MgZnS₂ (R3m, No. 160) was studied in PET-OMAD-S+D3(BJ) (machine-learned potential), where its V/N equals 20.2 Å3/atom.
Within HSE06, Ca₂RuIrGaSi (Pmm2, No. 25) is found to have a V/N of 20.8 Å3/atom.
CdZnSeTe (Cc, No. 9) was studied in PBEsol, where its V/N equals 27.8 Å3/atom.
Within r2SCAN, Ba₂VO₄ (I4/mmm, No. 139) (biaxial ε∥ = +1%, (100) plane) is found to have a V/N of 15.4 Å3/atom.
Within PBEsol, CdSrMgMoO₆ (F4̄3m, No. 216) is found to have a V/N of 11.9 Å3/atom.
Ta₄GaC₂As (P6̄m2, No. 187) was studied in SOGGA, where its V/N equals 13.9 Å3/atom.
Within r2SCAN, PdCuZnAl (F4̄3m, No. 216) is found to have a V/N of 13.4 Å3/atom.
Within PBEsol, FeCo₄Zn₃ (P4/mmm, No. 123) is found to have a V/N of 11.2 Å3/atom.
Within LDA, InAl₂P₂Sb (P3m1, No. 156) is found to have a V/N of 24.1 Å3/atom.
Within r2SCAN+SOC, Ti₃N₄ (R3̄m, No. 166) is found to have a V/N of 9.9 Å3/atom.
Y₄HfZrP₆ (Cmmm, No. 65) was studied in r2SCAN, where its V/N equals 21.1 Å3/atom.
SrCaAuBi (F-43m) was studied in PBEsol, where its V/N equals 28.3 Å3/atom.
Ba₂SrWO₆ (Fm3̄m, No. 225) was studied in BEEF-vdW, where its V/N equals 16.5 Å3/atom.
ScInTe2 (P63/mmc) was studied in MACE-MPA-0 (machine-learned potential), where its V/N equals 31.2 Å3/atom.
In2Al3As4Sb (R3m) was studied in PET-OMAD-S (machine-learned potential), where its V/N equals 26.2 Å3/atom.
BaCa₂Pb₃S₆ (C2/m, No. 12) was studied in r2SCAN+SOC, where its V/N equals 26.7 Å3/atom.
Within OFR2, AgAsSe (P3̄m1, No. 164) is found to have a V/N of 25.2 Å3/atom.
Fe₃Ga (Immm, No. 71) (under uniaxial strain of -1% in the [010] direction) was studied in PBEsol, where its V/N equals 11.6 Å3/atom. Experiment gives unstrained Fe3Ga (Pm-3m) a volume of 12.45 Å³/atom (diffraction).
In₃N₂P (P3m1, No. 156) (under uniaxial strain of +1% in the [112̄0] direction) was studied in r2SCAN+D4, where its V/N equals 18.5 Å3/atom.
CaAgSn3 (I4mm) was studied in PBEsol+U, where its V/N equals 26.8 Å3/atom.
Co₃Ni (Pm3̄m, No. 221) (pressurized to 1.5 GPa) was studied in PET-OMat-S (machine-learned potential), where its V/N equals 10.7 Å3/atom.
Within HISS, GaIn4P2As3 (Imm2) (+1% biaxial strain in the (001) plane) is found to have a V/N of 25.9 Å3/atom.
Within r2SCAN+D3(BJ)-ATM, Cs2AsOF5 (I4mm) is found to have a V/N of 20.1 Å3/atom.
Ti2CO (I41/amd) was studied in SG4, where its V/N equals 9.7 Å3/atom.
ZrGa2In (P4/mmm) was studied in LDA, where its V/N equals 18.0 Å3/atom.
Within PBEsol, Ca₄RuN₄ (P1̄, No. 2) is found to have a V/N of 14.8 Å3/atom.
Ag₂Cu₂TiTe₄ (I4̄2m, No. 121) (biaxial ε∥ = +0.75%, (001) plane) was studied in r2SCAN+rVV10, where its V/N equals 26.2 Å3/atom.
CsCdAs (P4/nmm, No. 129) was studied in PET-MAD-S 1.6 (machine-learned potential), where its V/N equals 31.9 Å3/atom.
InGa₃Al₄Sb₈ (R3m, No. 160) was studied in r2SCAN, where its V/N equals 29.9 Å3/atom.
Within HSE06, W₃Te₄ (P6₃/m, No. 176) (under uniaxial strain of +3% in the [11̄00] direction) is found to have a V/N of 24.1 Å3/atom.
Ca₂CdO₃ (Immm, No. 71) was studied in SCAN+rVV10, where its V/N equals 13.4 Å3/atom.
Within TM, Pt5Au (P4/mmm) (at 5 GPa) is found to have a V/N of 15.1 Å3/atom.